Computed values

InB3N3As [Pmm2], at 2 GPa by LDA => atomic volume 15.6 Å^3/atom
TiVSi₄ [F222, No. 22], under an applied pressure of 3 GPa by PBEsol => atomic volume 12.9 Å^3/atom
EuDy₂O₄ [Pnma, No. 62] by PBE+U => atomic volume 14.9 Å^3/atom
HfSi₂O₆ [C222, No. 21], under an applied pressure of 2 GPa by PBEsol => atomic volume 16.6 Å^3/atom
SnSi₇ [R3m, No. 160] by GFN1-xTB (tight binding) => atomic volume 23.0 Å^3/atom
SnSi₃C₄ [P-43m, No. 215], under biaxial strain of +0.5% in the (111) plane by MACE-MPA-0 (machine-learned potential) => atomic volume 11.9 Å^3/atom
HgBr (mercury(I) bromide) [I4/mmm, No. 139] by rev-vdW-DF2 => atomic volume 30.6 Å^3/atom [measured: volume 30.00 Å³/atom (diffraction)]
Co₂NiSi₆ [P-3m1, No. 164], under biaxial strain of -1% in the (0001) plane by PBEsol => atomic volume 12.4 Å^3/atom
In₂Al₂N₃P [Pmm2, No. 25] by PET-OMAD-S (machine-learned potential) => atomic volume 14.8 Å^3/atom
RhCoAl₂ [P4/mmm, No. 123], +1.5% [100] uniaxial strain by MACE-MPA-0 (machine-learned potential) => atomic volume 12.8 Å^3/atom
YSc₄GaN₆ [Cmmm, No. 65], under biaxial strain of +1.6% in the (010) plane by PET-MAD-S 1.6 (machine-learned potential) => atomic volume 11.9 Å^3/atom
GaAlP₂ [P3m1, No. 156], -1% [1-100] uniaxial strain by PBE => atomic volume 21.0 Å^3/atom